Simulation summary

crystal & space group & system & functional & result & measured \\
\hline
K2Se2O7 & No. 1 & - & r2SCAN & V/N 17 Å³/atom & - \\
CaC2 (calcium carbide) & No. 2 & - & r2SCAN & net magnetization 0.0 Bohr magnetons per atom & - \\
PdTe2O5 & No. 15 & - & HSE06+D3 & calculated bandgap 2.7 eV & - \\
La4NiAu3 & Pmm2 & - & r2SCAN & E_f -0.7 eV atom⁻¹ & - \\
SrNi3O6 & No. 12 & - & r2SCAN+U & highest magnetic moment on any atom 0.94 μB; Js 0.00 T; ferromagnetic stabilization energy relative to the lowest competing magnetic order -4 meV per magnetic atom & - \\
YZrSiO4(PO4) & I-4m2 & - & r2SCAN & modulus of elasticity in shear 89 GPa; Young's modulus 231 GPa & - \\
Ni2Pd3 & R-3m & (0001) surface & r2SCAN & vacuum work function 4.6 eV & - \\
MgB4 (magnesium tetraboride) & No. 62 & - & diffusion Monte Carlo on cohesion (with LDA's fixed nodes) & E_coh (DMC) 5.26 eV atom⁻¹ & - \\
LaTa5N4 & No. 194 & - & r2SCAN & calculated density 13.72 g/cc; energy relative to competing phases 169 meV atom⁻¹; atomization energy per atom 7.34 eV atom⁻¹; total density of states (TDOS) at EF 0.32 per eV per atom & - \\
LaTi7O12 & No. 9 & - & r2SCAN+U & highest magnetic moment on any atom 0.69 μB; Js 0.00 T & - \\
VCoSi & No. 62 & - & r2SCAN & V/N 12 Å³/atom & volume = 12.23 Å³/atom (293 K, diffraction) \\
LaIrCl & No. 166 & - & r2SCAN+rVV10 & E_f -1.7 eV atom⁻¹ & - \\